Experimentally, CrN (Fm-3m) has a highest zone-centre phonon of 403 cm⁻¹ (film, 300 K, far-infrared ellipsometry). According to DFT-PBEsol, rock-salt CrN (space group Fm-3m) (remark: not the ground state; without LO-TO splitting) has a highest zone-center phonon of 279 cm⁻¹.
At the SCAN level, SnSiGe2 (space group R3m) (remark: doubtful: it includes the strain energy of another functional's geometry) shows a formation energy of 0.11 eV per atom.
At the PET-OMat-S (machine-learned potential) level, hexagonal B1 N1 (space group P-6m2, No. 187) (remark: doubtful: it includes the strain energy of another functional's geometry) shows an energy relative to the P63/mmc structure of -9.17 meV/atom.
At the PBE+D3(BJ) level, monoclinic Mo1 S2 Se2 W1 (space group Pm, No. 6) shows a hole mass (harmonic mean over directions) of 0.749 m_e.
According to DFT-PBEsol, orthorhombic Al3 As2 B1 Sb2 (space group Amm2, No. 38) has a density of 4.332 g/cm³, a mean distance to the nearest neighbour of 2.368 Å, a lattice constant a of 4.023 Å, a lattice constant b of 8.048 Å, a lattice constant c of 11.49 Å and a mean distance from the B site to its 4 nearest neighbours of 2.293 Å.
Measurements on Al (Fm-3m) find a C44 of 28 GPa (fcc, single crystal, 298 K). At the revPBE level, α-Al shows an elastic constant C44 of 35.06 GPa.
According to optB88-vdW, trigonal Al1 Au1 Te2 (space group P3m1, No. 156) has a density of states within about 0.2 eV of the Fermi level of 0.239 states/eV per atom and a mean Fermi velocity of 2.658 10⁵ m/s.
When Ti2Ga (P63/mmc) is measured, the formation enthalpy is -117 kJ/mol, or -0.4042 eV/atom (powder, 298 K, direct synthesis calorimetry). At the revPBE level, Ti2Ga (space group P63/mmc) shows a formation energy of -0.38 eV per atom.
At the DFT (LDA) level, monoclinic In1 Li4 O6 V1 (space group Cm, No. 8) (-0.5% biaxial strain in the (001) plane) shows a theoretical band gap of 2.47 eV.
At the SevenNet-l3i5 (machine-learned potential) level, cubic Cu1 Ga5 Se8 (space group F-43m, No. 216) (on the lattice of CuAl5Se8) shows a lowest optical phonon at the zone centre (negative if imaginary) of 32.51 cm⁻¹.
At the MACE-MPA-0 (machine-learned potential) level, rhombohedral Bi1 Li7 O6 (space group R3, No. 146) shows a volume of 10.3 Å³ per atom.
According to DFT-PBE, rhombohedral Cd2 Ge1 O6 Sn1 (space group R3, No. 146) (+1% biaxial strain in the (0001) plane) has a theoretical band gap of 0.51 eV.
At the GW (G0W0@PBEsol) level, monoclinic Ge1 N2 O1 Si1 (space group P21, No. 4) (+1.5% biaxial strain in the (100) plane) shows a theoretical smallest direct gap of 5.502 eV.
At the DFT-PBE level, tetragonal Cd1 O2 Zn1 (space group P-4m2, No. 115) shows a volume of 14.6 Å³ per atom.
At the PET-OMat-S (machine-learned potential) level, cubic Co4 Nb1 Ta1 (space group F-43m, No. 216) shows a volume of 12.6 Å³ per atom.
At the SevenNet-l3i5 (machine-learned potential) level, Y2Sc5GaN8 (space group P4/mmm) (-1% biaxial strain in the (001) plane) shows a lowest optical phonon at the zone centre (negative if imaginary) of -82.28 cm⁻¹.
According to DFT-PBEsol, orthorhombic Ge1 In1 Pd2 (space group C222, No. 21) (at 2.5 GPa) has a volume of 16.6 Å³ per atom.
At the PET-OMAD-S (machine-learned potential) level, trigonal Hf4 Nb1 Si6 Ta5 (space group P3, No. 143) shows a shear modulus (Hill average) of 77.22 GPa, a Young's modulus (Hill average) of 201.2 GPa, an elastic constant C11 of 301.6 GPa, an elastic constant C12 of 141.1 GPa, an elastic constant C13 of 79.58 GPa and an elastic constant C33 of 325.9 GPa.
At the MACE-MPA-0 (machine-learned potential) level, SnSi5C4Ge2 (space group R3) shows a bulk modulus of 126 GPa.
According to CHGNet 0.3.0 (machine-learned potential), HfSiC2 (space group P63mc) (+1.5% uniaxial strain along [11-20]) has a volume of 12.8 Å³ per atom.
According to DFT (LDA), rhombohedral Ge1 Se1 Sn1 Te1 (space group R3m, No. 160) (+3% uniaxial strain along [0001], other dimensions held) (remark: without LO-TO splitting) has a highest zone-center phonon of 176 cm⁻¹.
According to DFT (LDA), orthorhombic Hf1 Si8 Ti3 (space group C222, No. 21) (+2% biaxial strain in the (001) plane) has a longest distance from Si to its first shell of neighbours of 3.319 Å and a strain normal to the (001) plane of -0.793 %.
According to rev-vdW-DF2, orthorhombic Cl2 I2 Nb1 (space group Immm, No. 71) has a formation energy of -1.18 eV per atom.
At the rev-vdW-DF2 level, trigonal Ta1 Te4 Ti1 (space group P-3m1, No. 164) shows a lattice constant a of 3.714 Å, a lattice constant c of 13.36 Å, a density of 7.691 g/cm³ and a mean distance to the nearest neighbour of 2.784 Å.